First-principles data

CuMoP2S6 [C2]
functional: rev-vdW-DF2
max. atomic spin moment ms: 2.105 μ_B

TiCr2Ge6 [C222], -4.5% biaxial strain in the (001) plane
functional: GGA-PBEsol
max. atomic spin moment ms: 0.952 μ_B

Li2Cu3F6 [C2/m]
functional: GGA-PBEsol
max. atomic spin moment ms: 0.349 μ_B

Ba5Mn2BiO10 [I4/mmm]
functional: r2SCAN meta-GGA
max. atomic spin moment ms: 3.420 μ_B

rutile-type nickel fluoride
functional: GGA-PBEsol
max. atomic spin moment ms: 1.584 μ_B
lab value: ordered moment 2 μB (rutile, for Ni)

CuAlCr4S8 [F-43m], under an applied pressure of 9 GPa
functional: TASK
max. atomic spin moment ms: 2.993 μ_B
lab value: CuAlCr4S8 (F-43m) at ambient pressure: ordered moment 2.2 μB (for Cr, 2 K, powder neutron diffraction)

InCrBr3 [P2_1/c]
functional: GGA-PBEsol
max. atomic spin moment ms: 3.629 μ_B

Na2H4NiSe2O10 [P-1], +2% equibiaxial strain in (100), other strain components zero
functional: r2SCAN0
max. atomic spin moment ms: 1.801 μ_B

V2HfMoO8 [Cmmm]
functional: HSE06 hybrid DFT
max. atomic spin moment ms: 1.515 μ_B

Ti3VO8 [C222]
functional: GGA-PBE
max. atomic spin moment ms: 0.839 μ_B

Fe4O3F5 [Amm2], -2.25% uniaxial strain along [010], other dimensions held
functional: GGA-PBEsol
max. atomic spin moment ms: 3.728 μ_B

V3CuP4O16 [Pm]
functional: PBE+U
max. atomic spin moment ms: 1.910 μ_B